{"compound": "germanium dichloride", "space_group": "P212121", "method": "rVV10", "remark": "without LO-TO splitting", "top optical phonon [cm⁻¹]": 257}
{"compound": "CsRb2As", "space_group": "Fm-3m", "method": "HSE06 hybrid DFT", "remark": "without LO-TO splitting", "top optical phonon [cm⁻¹]": 83}
{"compound": "Br6MgRbSb", "space_group": "P312", "method": "r2SCAN+D3(BJ)-ATM", "remark": "without LO-TO splitting", "top optical phonon [cm⁻¹]": 247}
{"compound": "AsS3Zn", "space_group": "C2/m", "system": "+0.5% (001) biaxial strain", "method": "HSE06+D3", "remark": "without LO-TO splitting", "top optical phonon [cm⁻¹]": 441}
{"compound": "BaO3Sn2", "space_group": "C2/c", "method": "PET-OMat-S (machine-learned potential)", "remark": "without LO-TO splitting", "top optical phonon [cm⁻¹]": 565}
{"compound": "MgS", "space_group": "P42/mnm", "system": "-1% biaxial strain in the (110) plane", "method": "GGA-PBEsol", "remark": "without LO-TO splitting", "top optical phonon [cm⁻¹]": 373, "experiment": "unstrained MgS (Fm-3m): highest zone-centre phonon = 240 cm⁻¹ (infrared spectroscopy)"}
{"compound": "GeSiO4", "space_group": "P2/c", "method": "PET-OMAD-S (machine-learned potential)", "remark": "without LO-TO splitting", "top optical phonon [cm⁻¹]": 836}
{"compound": "Al2Cu3Ru", "space_group": "Cmmm", "system": "keeping the NiCu3Al2 lattice", "method": "SevenNet-0 (machine-learned potential)", "remark": "without LO-TO splitting", "top optical phonon [cm⁻¹]": 349}
{"compound": "AsGaIn2P2", "space_group": "I-4m2", "system": "+1.5% (001) biaxial strain", "method": "r2SCAN meta-GGA", "remark": "without LO-TO splitting", "top optical phonon [cm⁻¹]": 326}
{"compound": "MoS5SeTi2", "space_group": "Cm", "system": "keeping the W2MoS5Se lattice", "method": "rVV10", "remark": "without LO-TO splitting", "top optical phonon [cm⁻¹]": 390}
{"compound": "Cd2Ge2PAs3", "space_group": "C2", "method": "PET-OMAD-S (machine-learned potential)", "remark": "without LO-TO splitting", "top optical phonon [cm⁻¹]": 349}
{"compound": "P2ScZr", "space_group": "R-3m", "method": "optB88-vdW", "remark": "without LO-TO splitting", "top optical phonon [cm⁻¹]": 350}